At the HSE level, monoclinic zirconium iridium phosphide Zr2IrP (space group P21/m) shows a calculated energy gap of 0.00 eV.
At the HSE level, the (010) surface of KCN (space group Cc) (6.5 Å film) shows a calculated energy gap of 6.42 eV.
At the HSE level, a (110) thin film of ScAg8Zn2 intermetallic (~8 Å thick, indexed on the ordered crystal's axes, outermost Ag replaced by Cu) shows a calculated energy gap of 0.00 eV.
According to HSE, rhombohedral CoAuSn4 intermetallic (space group R-3m) has a calculated energy gap of 0.00 eV.
According to HISS, the rhombohedral hafnium carbide Hf3C2(11-20) surface (space group R-3m) (4.9 Å slab) has a calculated energy gap of 0.00 eV.
According to GGA-PBEsol, the tetragonal lanthanum nickel aluminum germanide La2NiAl4Ge2(101) surface (space group I4/mmm) (8.3 Å slab) has a calculated energy gap of 0.00 eV.
At the N12 level, a sheet of Hf2ZrTiTe8 (space group C2/m) (2 layers) shows a calculated energy gap of 0.00 eV.
At the HISS level, a 2D sheet of monoclinic zinc molybdate (space group C2/c) (1 layer thick) shows a calculated energy gap of 5.18 eV. In the lab, bulk ZnMoO4 (wolframite, P2/c) shows a band gap of 3.22 eV.
According to HISS, Fe3Co2 (space group I4/mmm) has a calculated energy gap of 0.00 eV.
According to HSEsol, monoclinic niobium palladium platinum germanide Nb4Pd3PtGe4 (space group Pm) has a calculated energy gap of 0.00 eV.
According to r²SCAN+SOC, the tetragonal hafnium zirconium carbide HfZr4C5(110) surface (space group I4/mmm) (4.7 Å slab) has a calculated energy gap of 0.00 eV.
According to HSE12s, a 2D sheet of orthorhombic WSSe (space group Pmma) (1 layer thick) has a calculated energy gap of 2.04 eV. As measured, WSSe (P3m1) has an optical gap of 1.89 eV (film, 1 layer, 4 K, reflectance contrast and photoluminescence).
According to LDA, Pb5SnS6 (space group C2/m) (remark: doubtful: the gap is so narrow that the bands may be crossed or inverted) has a calculated energy gap of 0.06 eV.
According to HSE, rhombohedral copper cobalt sulfide CuCoS2 (space group R-3m) has a calculated energy gap of 1.31 eV.
At the LDA level, cubic magnesium vanadium sulfide MgV4S8 (space group F-43m) shows a calculated energy gap of 0.00 eV.
According to HSE, the monoclinic scandium(III) telluride(010) surface (space group P21/m) (4.1 Å slab) has a calculated energy gap of 2.13 eV.
At the HSE12s level, CoPdNi2 (space group P4/mmm) shows a calculated energy gap of 0.00 eV.
According to LDA, rhombohedral ScYAsSb (space group R3m) has a calculated energy gap of 0.00 eV.
At the HSE06+D3 level, In2Al5GaTe4S4 (space group Cm) shows a calculated energy gap of 0.65 eV.
At the HSE level, a (110)-oriented surface of tetragonal Zr2TiCu intermetallic (space group P4/mmm) (4.3 Å slab) shows a calculated energy gap of 0.00 eV.
According to r²SCAN+SOC, orthorhombic cesium rubidium magnesium bromide CsRb2MgBr5 (space group Immm) has a calculated energy gap of 4.44 eV.
At the HSE level, a (100)-oriented surface of tetragonal ZrPd5Ag2 intermetallic (space group I4/mmm) (10.1 Å slab) shows a calculated energy gap of 0.00 eV.
At the HISS level, the orthorhombic K3NbO2S2(110) surface (space group Fmm2) (6.9 Å slab) shows a calculated energy gap of 4.36 eV.
At the HSE06+D3(BJ) level, triclinic ZrS2Br2 (space group P-1) shows a calculated energy gap of 2.27 eV.
At the r²SCAN level, orthorhombic lanthanum gold germanide LaAu2Ge2 (space group Fmmm) shows a calculated energy gap of 0.00 eV.
At the GGA-PBEsol level, CaF2-type platinum dialuminide shows a calculated energy gap of 0.00 eV. In experiments on it, the band gap is 0 eV (a metal, no gap).
According to r²SCAN, HfPd6In (space group P4/mmm) has a calculated energy gap of 0.00 eV.
At the HSE level, the tetragonal Y4CSn2(100) surface (space group I4/mmm) (11.8 Å slab) shows a calculated energy gap of 0.00 eV.
According to HSE, the tetragonal yttrium scandium arsenide YScAs(100) surface (space group P4/nmm) (4.1 Å slab) has a calculated energy gap of 0.00 eV.
At the HSE level, monoclinic potassium rubidium bromide K5RbBr6 (space group Cm) shows a calculated energy gap of 5.34 eV.
According to HSE12, the tetragonal mercury zinc telluride HgZn2Te3(100) surface (space group I-4m2) (6.6 Å slab) has a calculated energy gap of 2.24 eV.
According to HSE, Pb8Se3S5 (space group P2/m) has a calculated energy gap of 0.84 eV.